GGA-PBEsol gives MoN (space group P63/mmc) (+1% biaxial strain in the (0001) plane) a lattice constant a of 2.858 Å, a length of lattice vector c of 11.24 Å, a calculated density of 9.190 g cm⁻³, a ⟨d$_{NN}$⟩ of 2.153 Å, a shortest Mo–X distance (X in the first shell) of 2.138 Å and a maximum distance from Mo to its first-shell neighbors of 2.196 Å. Experimentally, unstrained MoN (hexagonal) has a density of 9.2 g/cm³ (298 K).

GGA-PBE gives KF (space group Fm$\bar{3}$m) (+3.6% biaxial strain in the (111) plane) a lattice constant a of 5.497 Å, a calculated density of 2.331 g cm⁻³, a ⟨d$_{NN}$⟩ of 2.748 Å, a shortest K–X distance (X in the first shell) of 2.748 Å, a maximum distance from K to its first-shell neighbors of 2.748 Å and an out-of-plane strain ε$_⊥$ for the (111) orientation of -3.183 %. Experimentally, unstrained KF (Fm-3m) has a = 5.35 Å (single crystal). Experimentally, unstrained KF (NaCl type, Fm-3m) has a density of 2.48 g/cm³ (293 K).

GGA-PBEsol gives GdCo$_3$B$_2$ (space group P6/mmm) (+1.5% uniaxial strain along [0001]) a lattice constant a of 4.949 Å, a length of lattice vector c of 3.010 Å, a calculated density of 9.250 g cm⁻³, a ⟨d$_{NN}$⟩ of 2.206 Å, a shortest B–X distance (X in the first shell) of 2.075 Å and a maximum distance from B to its first-shell neighbors of 2.075 Å. In the lab, unstrained GdCo3B2 (P6/mmm) shows a = 5.058, c = 3.02 Å (X-ray diffraction).

GGA-PBEsol predicts that ordered TiGe$_{0.5}$Si$_{1.5}$ (space group C2) (-4.5% biaxial strain in the (001) plane) has a lattice constant a of 4.604 Å, a b lattice parameter of 7.905 Å, a length of lattice vector c of 4.919 Å, a calculated density of 5.302 g cm⁻³, a ⟨d$_{NN}$⟩ of 2.540 Å and a shortest Ti–X distance (X in the first shell) of 2.547 Å.

PBE+U predicts that ordered Ba$_{0.75}$Ca$_{0.25}$MnF$_4$ (space group Cm) has a lattice constant a of 19.34 Å, a b lattice parameter of 4.222 Å, a length of lattice vector c of 11.81 Å and a lattice angle β of the conventional cell of 126.3 degrees.

GGA-PBE gives Ti2AgCu (space group P4mm) (+0.75% biaxial strain in the (001) plane) a lattice constant a of 3.219 Å, a length of lattice vector c of 6.142 Å, a calculated density of 6.969 g cm⁻³, a ⟨d$_{NN}$⟩ of 2.709 Å, a shortest Ti–X distance (X in the first shell) of 2.654 Å and a maximum distance from Ti to its first-shell neighbors of 3.272 Å.

PBE+D3(BJ) predicts that AlB$_2$N$_3$ (space group Amm2) (at 4 GPa) has a lattice constant a of 6.133 Å, a b lattice parameter of 2.683 Å, a length of lattice vector c of 14.39 Å, a calculated density of 2.541 g cm⁻³, a ⟨d$_{NN}$⟩ of 1.540 Å and a shortest N–X distance (X in the first shell) of 1.354 Å.

GGA-PBE predicts that Zr$_3$NbC$_4$ (space group R$\bar{3}$m) has a lattice constant a of 3.286 Å, a length of lattice vector c of 32.24 Å, a calculated density of 6.849 g cm⁻³, a ⟨d$_{NN}$⟩ of 2.312 Å, a shortest Nb–X distance (X in the first shell) of 2.275 Å and a maximum distance from Nb to its first-shell neighbors of 2.275 Å.